DFT results

crystal & symmetry & case & functional & remark & theoretical minimum direct band gap [eV] & observed \\
\hline
GaP & - & (110) film, about 10 Å thick, with As for the outermost P & PBE0@PBE & - & 2.891 & - \\
Br₂Na₄O & I4/mmm & (001) slab, slab thickness = 14.5 Å & DFT (LDA) & - & 2.149 & - \\
wurtzite SeZn & - & - & HSEsol & - & 2.438 & band gap = 2.8 eV (wurtzite, 0 K, direct) \\
pyrite FeS2 & Pa-3 & (001) surface, 10.6 Å film & hybrid DFT (HSE06) & doubtful & 2.114 & - \\
α-SnO & P4/nmm & - & DFT (r2SCAN) & doubtful: the gap is so narrow that the bands may be crossed or inverted & 2.162 & smallest direct gap = 2.27 eV \\
AlAsB₂P₂ & P3m1 & - & hybrid DFT (HSE06) & - & 2.346 & - \\
Al₂H₈Mg & P3̄m1 & two-dimensional (2D) nanosheet, layer number N = 1 & SCAN & - & 5.456 & - \\
Ge3N4 & - & (0001) film, about 8 Å thick, with P for the outermost N & PBE+D3 & - & 0.923 & - \\
Ge2STe & Cm & - & hybrid DFT (HSE06) & - & 0.738 & - \\
GaTeCl & Pnnm & sheet, 2 layers & PBE+D3 & - & 2.347 & - \\
15R-SZn & - & - & HSE06+D4 & - & 3.501 & SZn (zinc blende, F-43m): band gap = 3.7 eV \\
BN & Fmm2 & two-dimensional (2D) nanosheet, layer number N = 1 & hybrid DFT (HSE06) & - & 6.122 & BN (hexagonal (layered), P63/mmc): smallest direct gap = 6.42 eV (film, 300 K, photocurrent excitation spectroscopy) \\